First-principles data

Compound  Space group  Method  Remark  Result  lab value
LaAgOS  P4/nmm, tetragonal  r2SCAN  -  dE_g/dP 25.5 meV/GPa; calculated V(dE_g/dV) -1.97 eV; calculated direct-gap volume deformation potential aV -1.97 eV; bulk modulus −V(∂P/∂V) 77.2 GPa  -
Cu3MnS4  P-43m, cubic  r2SCAN  -  dE_g/dP -67.2 meV/GPa; calculated V(dE_g/dV) 2.98 eV; calculated direct-gap volume deformation potential aV 2.82 eV; normalized volume derivative of the magnetic moment, (V/M)(dM/dV) 0.07; bulk modulus −V(∂P/∂V) 44.4 GPa  -
NiV2O4(SeO3)2  P-1, triclinic  r2SCAN+U  -  dE_g/dP -12.4 meV/GPa; calculated V(dE_g/dV) 0.82 eV; calculated direct-gap volume deformation potential aV 0.36 eV; normalized volume derivative of the magnetic moment, (V/M)(dM/dV) 0.00; bulk modulus −V(∂P/∂V) 66.4 GPa  -
orthorhombic LaFeO3  Pnma, orthorhombic  r2SCAN+U  -  dE_g/dP 0.2 meV/GPa; calculated V(dE_g/dV) -0.03 eV; calculated direct-gap volume deformation potential aV -0.05 eV; normalized volume derivative of the magnetic moment, (V/M)(dM/dV) 0.12; bulk modulus −V(∂P/∂V) 175 GPa  bulk modulus = 175 GPa (powder, 110 K, high-pressure neutron diffraction to 6.4 GPa)
ZnMn2SnO6  R3, rhombohedral  r2SCAN+U  -  dE_g/dP -18.4 meV/GPa; calculated V(dE_g/dV) 3.13 eV; calculated direct-gap volume deformation potential aV 3.28 eV; normalized volume derivative of the magnetic moment, (V/M)(dM/dV) 0.18; bulk modulus −V(∂P/∂V) 170 GPa  -
Mn3CrO6  R-3, rhombohedral  r2SCAN+U  -  dE_g/dP 14.8 meV/GPa; calculated V(dE_g/dV) -2.90 eV; calculated direct-gap volume deformation potential aV -2.81 eV; normalized volume derivative of the magnetic moment, (V/M)(dM/dV) 0.27; bulk modulus −V(∂P/∂V) 196 GPa  -
CaMnO3  Cmcm  r2SCAN+U  -  dE_g/dP 30.5 meV/GPa; calculated V(dE_g/dV) -5.92 eV; calculated direct-gap volume deformation potential aV -5.92 eV; normalized volume derivative of the magnetic moment, (V/M)(dM/dV) 0.52; bulk modulus −V(∂P/∂V) 194 GPa  CaMnO3 (orthorhombic perovskite, Pnma): bulk modulus = 195 GPa (300 K, synchrotron powder XRD in diamond anvil cell)
BaVS3  Cc, monoclinic  r2SCAN  -  dE_g/dP -77.6 meV/GPa; calculated V(dE_g/dV) 2.67 eV; calculated direct-gap volume deformation potential aV 2.67 eV; normalized volume derivative of the magnetic moment, (V/M)(dM/dV) 0.35; bulk modulus −V(∂P/∂V) 34.4 GPa  -
MgTaNbO6  P-31c, trigonal  r2SCAN  -  dE_g/dP -15.6 meV/GPa; calculated V(dE_g/dV) 1.94 eV; calculated direct-gap volume deformation potential aV 1.36 eV; bulk modulus −V(∂P/∂V) 125 GPa  -
Ho3SbO3  C2/m, monoclinic  r2SCAN  4f levels left out  dE_g/dP 10.6 meV/GPa; calculated V(dE_g/dV) -1.18 eV; calculated direct-gap volume deformation potential aV -1.67 eV; bulk modulus −V(∂P/∂V) 111 GPa  -
P2Se  Cm, monoclinic  r2SCAN+rVV10  -  dE_g/dP -252 meV/GPa; calculated V(dE_g/dV) 3.60 eV; calculated direct-gap volume deformation potential aV 2.93 eV; bulk modulus −V(∂P/∂V) 14.3 GPa  -
Sr5BiP2  I4/mcm  r2SCAN+rVV10  -  dE_g/dP 60.0 meV/GPa; calculated V(dE_g/dV) -2.18 eV; calculated direct-gap volume deformation potential aV 0.19 eV; normalized volume derivative of the magnetic moment, (V/M)(dM/dV) -0.01; bulk modulus −V(∂P/∂V) 36.4 GPa  -
Ca2GaMoO6  P21/c  r2SCAN+U  -  dE_g/dP -4.9 meV/GPa; calculated V(dE_g/dV) 0.87 eV; calculated direct-gap volume deformation potential aV 1.01 eV; normalized volume derivative of the magnetic moment, (V/M)(dM/dV) 0.30; bulk modulus −V(∂P/∂V) 179 GPa  -
Os(NH3)4(NO)Cl3  I4mm  r2SCAN+rVV10  -  dE_g/dP -41.0 meV/GPa; calculated V(dE_g/dV) 0.82 eV; calculated direct-gap volume deformation potential aV 0.83 eV; bulk modulus −V(∂P/∂V) 19.9 GPa  -
BaAg2S2  I41/amd  r2SCAN+rVV10  -  dE_g/dP -39.8 meV/GPa; calculated V(dE_g/dV) 1.57 eV; calculated direct-gap volume deformation potential aV 1.32 eV; bulk modulus −V(∂P/∂V) 39.4 GPa  -
Sr5Cr2N6  C2/c, monoclinic  r2SCAN  -  dE_g/dP -18.7 meV/GPa; calculated V(dE_g/dV) 1.58 eV; calculated direct-gap volume deformation potential aV 1.58 eV; normalized volume derivative of the magnetic moment, (V/M)(dM/dV) 1.31; bulk modulus −V(∂P/∂V) 84.7 GPa  -
MnSiN2  Pna2_1, orthorhombic  r2SCAN  -  dE_g/dP -13.0 meV/GPa; calculated V(dE_g/dV) 2.51 eV; calculated direct-gap volume deformation potential aV 2.48 eV; normalized volume derivative of the magnetic moment, (V/M)(dM/dV) 0.30; bulk modulus −V(∂P/∂V) 193 GPa  -
BaSr3Bi2O  I4mm, tetragonal  r2SCAN+rVV10  -  dE_g/dP -50.6 meV/GPa; calculated V(dE_g/dV) 1.91 eV; calculated direct-gap volume deformation potential aV 1.91 eV; bulk modulus −V(∂P/∂V) 37.7 GPa  -
AgCuFeF6  C2/c  r2SCAN+U  -  dE_g/dP -68.8 meV/GPa; calculated V(dE_g/dV) 2.87 eV; calculated direct-gap volume deformation potential aV 2.84 eV; normalized volume derivative of the magnetic moment, (V/M)(dM/dV) 0.05; bulk modulus −V(∂P/∂V) 41.8 GPa  -
Tb3Ga5O12  Ia-3d, cubic  r2SCAN  4f levels left out  dE_g/dP 36.4 meV/GPa; calculated V(dE_g/dV) -6.52 eV; calculated direct-gap volume deformation potential aV -6.52 eV; bulk modulus −V(∂P/∂V) 179 GPa  -
ZnRu2O6  P4_2/mnm, tetragonal  r2SCAN  -  dE_g/dP -11.3 meV/GPa; calculated V(dE_g/dV) 2.35 eV; calculated direct-gap volume deformation potential aV 2.48 eV; normalized volume derivative of the magnetic moment, (V/M)(dM/dV) 0.81; bulk modulus −V(∂P/∂V) 208 GPa  -
CaGeN2  I-42d, tetragonal  r2SCAN  -  dE_g/dP 36.6 meV/GPa; calculated V(dE_g/dV) -4.06 eV; calculated direct-gap volume deformation potential aV -4.06 eV; bulk modulus −V(∂P/∂V) 111 GPa  -
CoB2O4  C2/c  r2SCAN+U  -  dE_g/dP -17.2 meV/GPa; calculated V(dE_g/dV) 3.26 eV; calculated direct-gap volume deformation potential aV 3.28 eV; normalized volume derivative of the magnetic moment, (V/M)(dM/dV) 0.01; bulk modulus −V(∂P/∂V) 190 GPa  -
Cu2CdGeTe2Se2  C2  r2SCAN+rVV10  -  dE_g/dP 48.4 meV/GPa; calculated V(dE_g/dV) -2.92 eV; calculated direct-gap volume deformation potential aV -2.92 eV; bulk modulus −V(∂P/∂V) 60.2 GPa  -
RhGeS  P2_1, monoclinic  r2SCAN  -  dE_g/dP 5.0 meV/GPa; calculated V(dE_g/dV) -0.70 eV; calculated direct-gap volume deformation potential aV -0.78 eV; bulk modulus −V(∂P/∂V) 142 GPa  -
Ba5In2Sb6  Pbam, orthorhombic  r2SCAN+rVV10  -  dE_g/dP -1.8 meV/GPa; calculated V(dE_g/dV) 0.06 eV; calculated direct-gap volume deformation potential aV 0.08 eV; bulk modulus −V(∂P/∂V) 34.0 GPa  -
La6CrGe2S14  P1  r2SCAN  -  dE_g/dP -13.6 meV/GPa; calculated V(dE_g/dV) 0.86 eV; calculated direct-gap volume deformation potential aV 0.88 eV; normalized volume derivative of the magnetic moment, (V/M)(dM/dV) 0.08; bulk modulus −V(∂P/∂V) 63.3 GPa  -
Sr2MnSnO6  P4/mmm, tetragonal  r2SCAN+U  -  dE_g/dP 24.5 meV/GPa; calculated V(dE_g/dV) -4.25 eV; calculated direct-gap volume deformation potential aV -4.25 eV; normalized volume derivative of the magnetic moment, (V/M)(dM/dV) 0.50; bulk modulus −V(∂P/∂V) 173 GPa  -
AsPO4  P21/m  r2SCAN+rVV10  -  dE_g/dP -79.3 meV/GPa; calculated V(dE_g/dV) 2.85 eV; calculated direct-gap volume deformation potential aV 1.41 eV; bulk modulus −V(∂P/∂V) 36.0 GPa  -
C7H12N6  P-1  r2SCAN+rVV10  -  dE_g/dP -70.5 meV/GPa; calculated V(dE_g/dV) 1.23 eV; calculated direct-gap volume deformation potential aV 0.97 eV; bulk modulus −V(∂P/∂V) 17.5 GPa  -
wurtzite CuI  P6_3mc, hexagonal  r2SCAN+rVV10  -  dE_g/dP 65.4 meV/GPa; calculated V(dE_g/dV) -3.09 eV; calculated direct-gap volume deformation potential aV -3.09 eV; bulk modulus −V(∂P/∂V) 47.2 GPa  CuI (F-43m): bulk modulus = 36.6 GPa (powder, high-pressure neutron diffraction)
Na2PtO2  Immm  r2SCAN  -  dE_g/dP 27.5 meV/GPa; calculated V(dE_g/dV) -2.07 eV; calculated direct-gap volume deformation potential aV -0.63 eV; bulk modulus −V(∂P/∂V) 75.4 GPa  -